Q: What does vdW-DF2 give for tetragonal Al2TlZr (#123)?
A: The bulk modulus is 64 GPa.

Q: What does HSE06 give for rhombohedral Zn2Cd3Se2Te3 (#160)?
A: The computed Eg is 1.22 eV.

Task: estimate the PBEsol+SOC result for cubic MnKCl3 (#221) (biaxially strained by -3% in the (111) plane).
Answer: net spin moment 0.00 μ_B/atom

Q: What does r2SCAN give for trigonal IrLaSbO6 (#163)?
A: The net spin moment is 0.11 μ_B/atom.

Q: What does r2SCAN give for tetragonal Ir8Ru (#139) ([100] axis strained uniaxially by +3%)?
A: The density of states within about 0.2 eV of the Fermi energy is 0.845 states/eV per atom, the E_strain is 21.74 meV per atom and the uniaxial normal stress (compression negative) is 15.55 GPa.

Q: What does SCAN give for tetragonal InPt2Cr (#123) (ε_biax = +2.4% in the (001) plane, all other strains zero)?
A: The net spin moment is 0.00 μ_B/atom.

Task: estimate the optB88-vdW result for orthorhombic Zn3NiY2 (#25).
Answer: cell volume per atom 18.7 Å³/atom

Q: What does AM05 give for CaCr2S4 (P2/m) (spins 120° spiral)?
A: The net spin moment is 0.00 μ_B/atom.

Task: estimate the r2SCAN+D3(BJ) result for C10H9N3 (P-1) (at 2 GPa) (remark: doubtful: the cell isn't fully relaxed).
Answer: cell volume per atom 8.6 Å³/atom
In the lab, C10H9N3 (P-1) at ambient pressure shows a volume of 10.40 Å³/atom (200 K, diffraction).

Q: What does PBEsol give for CaMgAl4 (F-43m)?
A: The cell parameter a is 7.807 Å, the crystal density is 2.405 g/cm³ and the average distance from each atom to its closest neighbor is 2.918 Å.

Q: What does AM05 give for rhombohedral MoKBr6 (#166)?
A: The largest local spin magnetic moment μ_spin is 0.837 μB.

Q: What does LDA give for tetragonal Sn2GaFe5 (#139) (remark: doubtful: it relaxed to a cell whose proportions differ from the given one's by over 8%)?
A: The lowest zone-center optical phonon frequency (negative if imaginary) is 83.25 1/cm.

Task: estimate the LDA result for C16H11IO (P1) (remark: doubtful).
Answer: effective mass of electrons 5.16 m_e

Q: What does r2SCAN+D3(BJ) give for tetragonal CH4N2Se (#113) (biaxially strained by +1% in the (001) plane)?
A: The cell volume per atom is 14.0 Å³/atom.

Task: estimate the PBEsol result for Ba3SrMn2O6 (C2) (on the lattice of Ba3SrCu2O6).
Answer: density of states within about 0.4 eV of the Fermi energy 0.164 states/eV per atom, spin polarization P close to the Fermi level -24.24 % and largest local spin magnetic moment μ_spin 3.264 μB

Q: What does HISS give for triclinic C4H8N2O2Se (#2) (at p = 4.5 GPa)?
A: The computed Eg is 3.33 eV.

Task: estimate the r2SCAN+D3(BJ)-ATM result for triclinic C18H10Cl2O2Se2 (#2).
Answer: formation energy -0.13 eV/atom

Q: What does MACE-MPA-0 (machine-learned potential) give for Sn2Si5C (I-4) (+3.6% biaxial strain in the (001) plane)?
A: The cell volume per atom is 20.9 Å³/atom.

Task: estimate the optB86b-vdW result for PdFeOTe (Pmmn) (spins up-down-up-down).
Answer: net spin moment 0.00 μ_B/atom

Task: estimate the EAM (force field) result for monoclinic Cu2Ni4Fe (#12).
Answer: Voigt–Reuss–Hill shear modulus 69.38 GPa, Young's modulus (Voigt–Reuss–Hill average) 179.1 GPa, Poisson's ratio (Hill) 0.291, longitudinal wave speed cL in a polycrystal 5.173 km/s, transverse sound velocity vt of the polycrystalline aggregate 2.810 km/s and elastic Debye temperature θD 416.2 K

Task: estimate the HSE06 result for orthorhombic Cd2PbSTe2 (#44) (ε_biax = +1.5% in the (001) plane, all other strains zero).
Answer: average distance from each atom to its closest neighbor 2.788 Å, shortest Te–X distance (X in the first shell) 2.843 Å and longest Te–X distance (X = first-shell neighbor) 3.143 Å

Q: What does HSE06 give for tetragonal Nb5Li2K3O15 (#127) (biaxially strained by -1.5% in the (110) plane)?
A: The (110) out-of-plane strain is 0.865 %.

Task: estimate the HSE06 result for hexagonal SrHOF (#186).
Answer: computed Eg 6.46 eV

Task: estimate the r2SCAN result for orthorhombic VSi2C3 (#36) (ordered Cmc21 structure with 33% unlike-atom pairs).
Answer: crystal density 3.728 g/cm³, average distance from each atom to its closest neighbor 1.870 Å, cell parameter a 3.135 Å, b 16.82 Å and length of lattice vector c 4.838 Å